With r2SCAN+D3(BJ)-ATM, we obtain for Hf2ZrTaS8 (#12) a cell volume per atom of 21.8 Å3/atom.
Calculations on CdHg3Te4 (#31) with DFT (r2SCAN) yield a cell volume per atom of 35.6 Å3/atom.
Calculations on α-BaCu2Se2 with DFT (r2SCAN) yield a cell volume per atom of 21.7 Å3/atom. When BaCu2Se2 (Pnma) is measured, the volume is 21.78 Å³/atom (diffraction).
Calculations on MnCo2Ge (#139) with DFT (r2SCAN) yield a cell volume per atom of 11.5 Å3/atom.
Calculations on Sc8Se6Te5S (#6) with HSE06+D3 yield a cell volume per atom of 26.8 Å3/atom.
With hybrid DFT (HSE06), we obtain for BaH2TeO2F4 (#31) a cell volume per atom of 14.0 Å3/atom.
With optB88-vdW, we obtain for rosiaite (PbSb2O6) a cell volume per atom of 15.4 Å3/atom. In experiments on it, the volume is 14.54 Å³/atom (diffraction).
Calculations on W4Mo4CoNi (#1) with PET-OMat-S (machine-learned potential) yield a cell volume per atom of 15.1 Å3/atom.